When Sn₃Pb₅O₁₂ (#1) is calculated with r²SCAN, the lowest Γ-point phonon frequency excluding acoustic modes (imaginary reported as negative) is 44.63 cm^-1.

We ran r²SCAN on FrAlO2 (Fd-3m) and found that its lowest Γ-point phonon frequency excluding acoustic modes (imaginary reported as negative) is 89.69 cm^-1, its orientationally averaged electronic relative permittivity εr,∞ is 3.305, its mean long-wavelength refractive index is 1.818 and its birefringence n∥ − n⊥ relative to the optic axis is 0.000.

We ran r²SCAN on ordered AlP₀.₂₅As₀.₅Sb₀.₂₅ (#115) and found that its mean atomic volume is 23.8 Å^3/atom.

When MnAl₂ (#123) (cell parameters taken from MnGa₂) is calculated with PET-OMat-S (machine-learned potential) (remark: without LO-TO splitting), the ω_max(Γ) is 384 cm^-1.

We ran PBEsol on ScNiMg (#189) and found that its heat of formation is -0.25 eV/atom.

We ran EAM (force field) on MoPd3 (Pmmn) and found that its lowest Γ-point phonon frequency excluding acoustic modes (imaginary reported as negative) is 67.35 cm^-1.

We ran PET-MAD-S 1.6 (machine-learned potential) on roquesite (CuInS₂) ((100) biaxial strain, ε = -3%) (remark: without LO-TO splitting) and found that its ω_max(Γ) is 325 cm^-1. In the lab, unstrained CuInS2 (I-42d) shows a highest zone-centre phonon of 328 cm⁻¹ (infrared spectroscopy).

When Hf₂ZrWN₄ (#25) is calculated with BLYP (remark: doubtful: it includes the strain energy of another functional's geometry), the heat of formation is -1.41 eV/atom.